Computed values

| Compound | Space group | Case | Theory | Calculated band gap [eV] | experimental value |
|---|---|---|---|---|---|
| ZnHgCdTe3(010) slab | #44 | 4.5 Å film | HSE06@PBE | 2.30 | - |
| rutile TiO2 | P42/mnm | (001) surface, 5.9 Å film | PW91 | 2.68 | bulk TiO2 (rutile, P42/mnm): band gap 3.0 eV |
| AlGe2TaO8 | #119 | - | LDA | 3.83 | - |
| Hf3TiO8 | Immm | (010) surface, 10.1 Å film | GGA-PBE | 2.23 | - |
| ordered Ge0.5Si0.5O2(110) slab | #20 | 10.2 Å film | HSE06@PBE | 5.81 | - |
| beta-Si3N4(0001) slab | - | 5.8 Å film | GLLB-SC | 4.83 | bulk Si3N4 (amorphous): band gap 5.0 eV (298 K) |
| AlGa2PAs2 | #156 | - | HSE06@PBE | 1.90 | - |
| 4H-SnS2 | P63mc | - | HSE06@PBE | 1.91 | band gap 2.22 eV (4-layer polytype, optical absorption) |
| fcc Cu(001) slab | - | 10.7 Å film | r²SCAN | 0.00 | bulk Cu (Fm-3m): band gap 0 eV (a metal, no gap) |
| W2Hf2N5(010) slab | #12 | 6.4 Å film | GGA-PBEsol | 0.00 | - |
| rock salt HfC(001) slab | #225 | 7.0 Å film | GGA-PBEsol | 0.00 | - |
| hexagonal close-packed Re(10-10) slab | - | 11.9 Å film | GGA-PBEsol | 0.00 | bulk Re (P63/mmc): band gap 0 eV (a metal, no gap) |
| MoSSe | #164 | sheet, 4 layers | HSE06@PBE | 1.19 | MoSSe (P3m1): band gap 1.96 eV (film, 1 layer, 13 K, scanning tunnelling spectroscopy) |
| Sn2SiC(11-20) slab | #160 | 7.7 Å film | LDA | 0.00 | - |
| BiSnSbTe4 | #160 | sheet, 2 layers | HSE06 | 0.70 | - |
| LaYO3 | C2/m | - | optB88-vdW | 3.86 | - |
| Ge2STe | P21/m | - | LDA | 0.00 | - |
| C49 TiSi2 | - | - | WC | 0.00 | band gap 0 eV (C49, metallic, no gap) |
| Mg2CaLi(110) slab | #123 | 7.7 Å film | GGA-PBEsol | 0.00 | - |
| Cs2SiF6(110) slab | #225 | 6.3 Å film | MS2 | 7.00 | - |
| stishovite (SiO2) | P42/mnm | - | HSE06@PBE | 7.53 | optical gap 8.75 eV (single crystal, 290 K, optical absorption threshold) |
| rock salt YN(001) slab | #225 | 7.3 Å film | HSE06@PBE | 1.49 | bulk YN (Fm-3m): band gap 1.5 eV |
| NiSi2(110) slab | #225 | 11.4 Å film | revPBE | 0.00 | - |
| ordered Hf0.5Zr0.5O2(110) slab | #88 | 7.1 Å film | HSE06@PBE | 5.54 | - |
| CaSrPBr(110) slab | #123 | 6.1 Å film | GGA-PBEsol | 0.90 | - |
| InBNAs(11-20) slab | #160 | 5.2 Å film | GGA-PBEsol | 0.00 | - |
| AgLaO2 | #166 | - | PBE+D3 | 2.87 | - |
| Al3GaIn2N6 | #157 | - | PBE+D3 | 1.50 | - |
| monoclinic NiNaO2(100) slab | - | 5.0 Å film | HSE03 | 1.04 | - |
| WZ InAs | - | - | HSEsol | 0.39 | InAs (wurtzite, P63mc): band gap 0.48 eV (nanostructure, 10 K, polarized photocurrent spectroscopy) |
| SiAs2O7 | #176 | - | HSEsol | 5.29 | - |
| ordered In0.5Al0.5N(11-20) slab | #156 | 8.3 Å film | LDA | 0.96 | In0.5Al0.5N (alloy, wurtzite, P63mc): optical gap 2.56 eV (film, sputtered on sapphire, degenerate n-type 10^20-10^21 cm-3, Burstein-Moss shifted) |